Calculated properties

DFT-PBEsol predicts that VAs [I4<sub>1</sub>md] has a lowest optical-branch frequency at the BZ center (negative for an imaginary mode) of 161.8 cm⁻¹.
DFT-HSE06 gives Ag<sub>4</sub>KCsRb<sub>2</sub>Se<sub>4</sub> [C2/m] (on the lattice of Rb2CsKAg4Te4) a lowest optical-branch frequency at the BZ center (negative for an imaginary mode) of 28.06 cm⁻¹.
DFT-r2SCAN predicts that SrMg2BiSb [Cmcm] has a frequency of the highest optical mode at Γ in the computed cell of 304.6 cm⁻¹.
PET-OMAD-S (machine-learned potential) predicts that CuAu-type IrNb has a V/N of 15.6 Å^3/atom. Experimentally, it has a volume of 15.66 Å³/atom (diffraction).
DFT-PBEsol gives Ag<sub>2</sub>Lu<sub>3</sub>YO<sub>4</sub> [Amm2] a formation energy per atom of -2.45 eV atom⁻¹.
MACE-MPA-0 (machine-learned potential) predicts that PbSnCd<sub>2</sub>Ge<sub>2</sub>P<sub>2</sub>As<sub>2</sub> [P1] (+1.6% biaxial strain in the (100) plane) has an energy relative to the unstrained structure of 1.744 meV per atom and an average in-plane normal stress (+ tensile, − compressive) of 0.658 GPa.
DFT-HSE06 predicts that TlRb<sub>2</sub>I<sub>3</sub> [Immm] (-0.75% biaxial strain in the (001) plane) has a lowest optical-branch frequency at the BZ center (negative for an imaginary mode) of 23.18 cm⁻¹.
HSE06+D3(BJ) predicts that Ga<sub>2</sub>AlInTeSe<sub>3</sub> [Cm] (+1.6% biaxial strain in the (100) plane) (remark: without LO-TO splitting) has a highest phonon wavenumber at q = 0 (without LO–TO splitting) of 384 cm⁻¹.
DFT-HSE06 predicts that Pb<sub>2</sub>HgCl<sub>4</sub> [C2/m] (remark: doubtful: it includes the strain energy of another functional's geometry) has a formation energy per atom of -0.99 eV atom⁻¹.
DFT (LDA) predicts that AlGa<sub>2</sub>In<sub>2</sub>P<sub>5</sub> [I-4m2] has a calculated minimum direct energy gap of 1.111 eV.
SevenNet-0+D3(BJ) (machine-learned potential) gives BiLiRb<sub>2</sub> [Cmcm] a V/N of 40.2 Å^3/atom.
rVV10 gives TiAs2S6 [R3] (+1.5% biaxial strain in the (0001) plane, other dimensions held) an energy relative to the unstrained structure of 2.495 meV per atom and an average in-plane normal stress (+ tensile, − compressive) of 1.073 GPa.
DFT-r2SCAN gives InGa2Zn [P4/mmm] (remark: doubtful) an average band velocity magnitude at E<sub>F</sub> of 13.07 10⁵ m/s.
DFT-HSE06 gives Al<sub>2</sub>TlCo<sub>3</sub> [P4/mmm] (on the lattice of Co3GeAl2) (remark: without LO-TO splitting) a highest phonon wavenumber at q = 0 (without LO–TO splitting) of 485 cm⁻¹.
BLYP gives HgZn3Se2Te2 [P3m1] (+3% uniaxial strain along [11-20], other dimensions held) an energy relative to the unstrained structure of 4.220 meV per atom and a uniaxial normal stress (compression negative) of 1.569 GPa.
r2SCAN+D3(BJ) predicts that GaInTe<sub>2</sub> [P3m1] (+2.4% biaxial strain in the (0001) plane) has a calculated minimum direct energy gap of 0.181 eV.